When fluorine substituting for oxygen (next to 3 Lu) in ScLuLa2O6 (space group P-6m2) (1 of 24 replaced) is calculated with HSE06 (remark: doubtful: the cell, or its vacuum, may be too small for this result), the calculated largest energy gap near the Fermi level is 2.906 eV and the calculated highest occupied to lowest unoccupied eigenvalue gap is 1.302 eV. We ran HISS on TeAsI (space group C2/m) and found that its calculated largest energy gap near the Fermi level is 1.230 eV and its calculated highest occupied to lowest unoccupied eigenvalue gap is 1.230 eV. We ran HSE06 on chlorine substituting for sulfur in FeSeS (space group P2_1/c) (1 of 8 replaced) and found that its calculated largest energy gap near the Fermi level is 0.901 eV and its calculated highest occupied to lowest unoccupied eigenvalue gap is 0.000 eV. When chlorine substituting for sulfur (next to 2 Hg and 2 Zn) in Zn2Hg3MgS6 (space group Cm) (1 of 18 replaced) is calculated with PBEsol, the calculated largest energy gap near the Fermi level is 0.675 eV and the calculated highest occupied to lowest unoccupied eigenvalue gap is 0.000 eV. We ran DD-RSH-CAM on a neutral bromine vacancy in Na4BrI3 (space group Pm-3m) (32-atom supercell) and found that its calculated largest energy gap near the Fermi level is 4.124 eV, its calculated highest occupied to lowest unoccupied eigenvalue gap is 1.244 eV, its total spin moment per cell is 1 μ_B and its maximum local spin moment is 0.008 μ_B. When SnPbSeTe (space group P2/m) is calculated with HISS, the calculated largest energy gap near the Fermi level is 0.226 eV and the calculated highest occupied to lowest unoccupied eigenvalue gap is 0.226 eV. When AgBaSeF (space group P4/nmm) is calculated with HSE06, the calculated largest energy gap near the Fermi level is 2.245 eV and the calculated highest occupied to lowest unoccupied eigenvalue gap is 2.245 eV. Measurements on undoped InSe (P-6m2) find a band gap of 1.31 eV (4 K, near-band-edge photoluminescence peak). We ran HSE06+D3(BJ) on cadmium substituting for indium (site 2 of 2) in ε-indium monoselenide (space group P-6m2) (1 of 16 replaced) and found that its calculated largest energy gap near the Fermi level is 0.752 eV and its calculated highest occupied to lowest unoccupied eigenvalue gap is 0.000 eV. We ran HSE06 on Zn3Cd4Te7 (space group Imm2) and found that its calculated largest energy gap near the Fermi level is 1.679 eV and its calculated highest occupied to lowest unoccupied eigenvalue gap is 1.679 eV. When ruthenium substituting for vanadium in tetragonal scheelite BVO (space group I4_1/a) (1 of 4 replaced) is calculated with vdW-DF (remark: doubtful: the moment doesn't fit the electron count, so bands are partly filled on this k-mesh), the calculated largest energy gap near the Fermi level is 0.238 eV and the calculated highest occupied to lowest unoccupied eigenvalue gap is 0.000 eV. We ran HSE12 on In substituting for Sn (site 2 of 2) in Ca9Sn3O2 (space group P-3m1) (1 in 6) (remark: doubtful: the moment doesn't fit the electron count, so bands are partly filled on this k-mesh) and found that its calculated largest energy gap near the Fermi level is 0.373 eV, its calculated highest occupied to lowest unoccupied eigenvalue gap is 0.000 eV, its total spin moment per cell is 0.500 μ_B and its maximum local spin moment is 0.055 μ_B. When a neutral phosphorus vacancy (site 2 of 6) in Al2GaIn3P6 (space group Pm) (24-atom supercell) is calculated with RS-DDH (remark: doubtful: a missing or small moment may come from starting with too little spin, or none), the calculated largest energy gap near the Fermi level is 0.800 eV, the calculated highest occupied to lowest unoccupied eigenvalue gap is 0.000 eV, the total spin moment per cell is 0.000 μ_B and the maximum local spin moment is 0.000 μ_B. When tellurium substituting for tantalum in trirutile VTa2O6 (x_Te = 25%) is calculated with HISS (remark: not the ground state; doubtful), the calculated largest energy gap near the Fermi level is 2.281 eV. When a neutral Se vacancy (next to 3 Pb and 3 Sn) in MgPbSnSe3 (space group P3m1) (54-atom cell) is calculated with HLE16, the calculated largest energy gap near the Fermi level is 0.917 eV and the calculated highest occupied to lowest unoccupied eigenvalue gap is 0.917 eV. Experiment gives TaScBa2O6 (Fm-3m) a band gap of 4.66 eV (powder, diffuse reflectance). We ran r2SCAN on TaScBa2O6 (space group Amm2) and found that its calculated largest energy gap near the Fermi level is 1.961 eV and its calculated highest occupied to lowest unoccupied eigenvalue gap is 1.961 eV. In experiments on SnO2 (P42/mnm), the band gap is 3.6 eV (bulk). When cassiterite (stannic oxide) is calculated with HSE06, the calculated largest energy gap near the Fermi level is 2.927 eV and the calculated highest occupied to lowest unoccupied eigenvalue gap is 2.927 eV. When Se substituting for O in AlVO4 (space group F-43m) (1 in 16) is calculated with GW (G0W0 from r2SCAN), the calculated largest energy gap near the Fermi level is 5.131 eV and the calculated highest occupied to lowest unoccupied eigenvalue gap is 5.131 eV. Experimentally, undoped MoTe2 (2H, P63/mmc) has a band gap of 0.88 eV (300 K, infrared measurement at ambient conditions). When As substituting for Te (site 2 of 3) in MoTe2 (space group P-6m2) (4.17% As) is calculated with HSE12s (remark: doubtful: the moment doesn't fit the electron count, so bands are partly filled on this k-mesh), the calculated largest energy gap near the Fermi level is 0.821 eV, the calculated highest occupied to lowest unoccupied eigenvalue gap is 0.000 eV, the total spin moment per cell is 0.500 μ_B and the maximum local spin moment is 0.214 μ_B. When arsenic substituting for phosphorus in ThBaP2O8 (space group C2/c) (1 of 8 replaced) is calculated with LC-ωPBE, the calculated largest energy gap near the Fermi level is 13.07 eV and the calculated highest occupied to lowest unoccupied eigenvalue gap is 13.07 eV. When a neutral gallium vacancy (next to 2 P and 2 Sb) in Ga2InP2Sb (space group Cm) (36-atom supercell) is calculated with HSE06, the calculated largest energy gap near the Fermi level is 0.427 eV and the calculated highest occupied to lowest unoccupied eigenvalue gap is 0.000 eV. We ran DD-r2SCANH on Na4UO5 (space group I4/m) and found that its calculated largest energy gap near the Fermi level is 5.674 eV and its calculated highest occupied to lowest unoccupied eigenvalue gap is 5.674 eV. When Au substituting for Ag in ScAgSn2Se4 (space group P2/m) (1 in 4) is calculated with HSE06 (remark: doubtful: the cells may differ in a second way, such as a distortion that only some of them made, so their differences needn't come from the stated change), the calculated largest energy gap near the Fermi level is 0.854 eV and the calculated highest occupied to lowest unoccupied eigenvalue gap is 0.854 eV. When sulfur substituting for oxygen (site 2 of 3) in Ta4SrO11 (space group P6_322) (1 of 22 replaced) is calculated with r2SCAN, the calculated largest energy gap near the Fermi level is 3.106 eV and the calculated highest occupied to lowest unoccupied eigenvalue gap is 3.106 eV. When Ta4Ba5O15 (P-3m1) is measured, the optical gap is 3.97 eV (hexagonal layered perovskite, powder, 298 K, UV-vis diffuse reflectance). We ran TASK on Ta4Ba5O15 (space group P-3m1) and found that its calculated largest energy gap near the Fermi level is 4.214 eV and its calculated highest occupied to lowest unoccupied eigenvalue gap is 4.214 eV.